Within GGA-PBEsol, the (001) B20 AuBe surface (7.0 Å slab) is found to have an average nearest-neighbour interatomic distance of 2.372 Å, a geometric slab thickness excluding atomic radii of 5.316 Å and a shortest nearest-neighbor distance of 2.348 Å.

The (010) surface of MgSnO2 [P21/m] (7.0 Å film) was studied in HSE06+D3(BJ), where its E_vac − E_CBM equals 2.49 eV.

Within MACE-MPA-0 (machine-learned potential), hexagonal VB2 is found to have an atomic volume of 7.8 A^3/atom. When it is measured, the volume is 7.82 Å³/atom (diffraction).

SnBiSbTe4 [R3m] was studied in optB88-vdW, where its conduction-band effective mass equals 0.13 mₑ.

A (110) film of CdSe (cadmium selenide) (roughly 13 angstroms thick) was studied in GGA-PBE, where its a-axis length equals 4.386 Å, its unit-cell edge length b equals 6.202 Å, its average nearest-neighbour interatomic distance equals 2.644 Å and its separation of the outermost nuclei along the surface normal equals 11.36 Å.

Within optB88-vdW, the (10-10) facet of TiPdGe (titanium palladium germanide) [P-62m] (18.9 Å slab) is found to have a WF of 4.46 eV.

the (11-20) ordered AlP0.6Sb0.4 surface [R3m] (4.1 Å slab) was studied in GGA-PBE, where its surface energy per unit area equals 0.48 J m⁻².

ordered TlGaSe0.5Te0.25S1.25 [Pm] was studied in HSE06 hybrid DFT, where its calculated VBM–CBM gap equals 0.99 eV.

Substitutional In on the Hf site (In_Hf) (site 1 of 2) in ordered Hf0.75Zr0.25O2 [Pmm2] (1-in-6 replacement) was studied in revPBE, where its total spin magnetic moment of the cell equals 0.994 μ_B and its largest local magnetic moment (spin contribution) equals 0.130 μ_B.

The (100) facet of Au2Cu2InSn intermetallic [I4mm] (6.0 Å slab) was studied in GGA-PBEsol, where its surface energy per unit area equals 1.02 J m⁻².

The (100) facet of Co2ZrSi2 (cobalt zirconium silicide) [I4/mmm] (7.4 Å slab) was studied in PW91, where its D(E) averaged from about 0.2 eV below to about 0.2 eV above E_F equals 0.999 states/eV per atom.

Within r2SCAN meta-GGA, the (11-20) surface of Ge3Si [R3m] (11.8 Å film, hydrogen-capped) is found to have an IP of 4.51 eV.